First-principles data

ordered Hg0.5Zn0.5S in P3m1, no. 156 by DFT (PBEsol) => formation energy -0.46 eV per atom
ordered Ge0.5Si0.5O2 in Cmmm, no. 65 by DFT (r2SCAN) => formation energy -2.33 eV per atom
ordered Hf0.5Ti0.5O2 in I-4m2, no. 119 by WC (remark: doubtful: it includes the strain energy of another functional's geometry) => formation energy -3.34 eV per atom; vs experiment: HfTiO4 (orthorhombic alpha-PbO2 type, disordered, Pbcn): formation enthalpy -2034 kJ/mol (powder, 298 K, oxide-melt solution calorimetry with tabulated oxide enthalpies)
Al1 As3 In2 in P3m1, no. 156 by DFT (r2SCAN) => formation energy -0.45 eV per atom
MgAl in Fd-3m by rSCAN (remark: doubtful: it includes the strain energy of another functional's geometry) => formation energy 0.05 eV per atom
Fe1 Mn1 O8 W2 in C2/m, no. 12 by PBE+U => formation energy -2.04 eV per atom
ordered Ta0.5Nb0.5P in P1, no. 1 by DFT (PBE) => formation energy -1.00 eV per atom
Mo1 Se6 Te2 W3 in Pmm2, no. 25 by DFT-LDA (remark: doubtful: it includes the strain energy of another functional's geometry) => formation energy -0.50 eV per atom